Compound; Space group; Case; Method; Remark; Result; observed
Ag3AsS4; Pmn21; -; MVS; doubtful; computed max. energy gap near EF 1.283 eV; -
BeGePAs; I2_12_12_1; point defect Vac_{P}^×, supercell of 64 atoms; DD-r2SCANH; doubtful; computed max. energy gap near EF 0.573 eV; -
GaBNP; Pmc2_1; point defect Vac_{P}^×, supercell of 32 atoms; r²SCAN; -; "computed max. energy gap near EF 0.930 eV; computed occupied-unoccupied gap 0.000 eV"; -
Cs2AgAuCl6; I4/mmm; I substituting for Cl (next to 1 Ag), 1 in 24; r2SCAN+D3(BJ); -; "computed max. energy gap near EF 1.897 eV; computed occupied-unoccupied gap 0.572 eV"; -
Li2MnSnSe4; I-4; point defect Se_{i}^×, supercell of 32 atoms; HSE06; -; "computed max. energy gap near EF 1.658 eV; computed occupied-unoccupied gap 1.658 eV; net magnetic moment of the simulation cell (spin only) 0.000 μB; largest local magnetic moment (spin contribution) 4.479 μB"; undoped Li2MnSnSe4 (orthorhombic): band gap = 2.03 eV
Zn3Ta2O8; C2/c; point defect Sn_{Ta}, on 1 of 4 sublattice sites; HISS; -; "computed max. energy gap near EF 3.969 eV; computed occupied-unoccupied gap 1.721 eV; net magnetic moment of the simulation cell (spin only) 1 μB; largest local magnetic moment (spin contribution) 0.780 μB"; undoped Zn3Ta2O8 (C2/c): band gap = 4.5 eV (powder, UV-Vis diffuse reflectance)
tetragonal SrHfO3; I4/mcm; point defect Zr_{Hf}, on 1 of 8 sublattice sites; r²SCAN; -; "computed max. energy gap near EF 4.618 eV; computed occupied-unoccupied gap 4.618 eV"; undoped SrHfO3 (cubic perovskite, Pm-3m): band gap = 6.1 eV
LiAgGa2S4; I-4; -; HSE06; -; "computed max. energy gap near EF 3.247 eV; computed occupied-unoccupied gap 3.247 eV"; -
tetragonal BaWO4; -; point defect Ti_{Ba}, on 1 of 4 sublattice sites; MVS; -; "computed max. energy gap near EF 3.626 eV; computed occupied-unoccupied gap 0.188 eV"; -
chalcopyrite CuInTe2; -; -; HSEsol; -; "computed max. energy gap near EF 1.067 eV; computed occupied-unoccupied gap 1.067 eV"; band gap = 0.95 eV (chalcopyrite, 298 K)
Ga4TeS3; Cm; point defect P_{S} (site 1 of 3), on 1 of 12 sublattice sites; HSE06+D3(BJ); -; "computed max. energy gap near EF 1.435 eV; computed occupied-unoccupied gap 0.000 eV"; -
Cs2AcYS4; P2/m; -; HSE06; -; "computed max. energy gap near EF 3.289 eV; computed occupied-unoccupied gap 3.289 eV"; -